GFN1-xTB (tight binding) gives monoclinic ordered Sn0.125Ge0.75Si0.125 (Cm) (+1.5% isotropic strain within the (001) plane) a cell volume per atom of 25.3 Å^3/atom.
MACE-MPA-0 (machine-learned potential) predicts that tetragonal ordered Sc0.8Ga0.2N (I4/m) has an E_f of -1.54 eV atom⁻¹.
PBE+D3(BJ) gives trigonal ordered HfS0.5Se1.5 (P3m1) a lowest optical-branch frequency at the BZ center (negative for an imaginary mode) of 23.83 cm-1.
DFT (r2SCAN) predicts that tetragonal TaNiAl2 (I4/mmm) has a cell volume per atom of 14.4 Å^3/atom.
DFT (r2SCAN) predicts that zinc-blende CdS has a cell volume per atom of 25.3 Å^3/atom. In experiments on it, the volume is 24.81 Å³/atom (diffraction).
DFT (PBEsol) gives an isolated sheet of GeO a calculated VBM–CBM gap of 2.12 eV.
PBE+U predicts that Ba2VGe2O8 (P4bm) has a net magnetic moment μ of 0.08 Bohr magnetons per atom.
DFT-LDA gives an isolated sheet of GeSe (both in-plane lattice constants changed by +1.5%) a calculated VBM–CBM gap of 0.95 eV.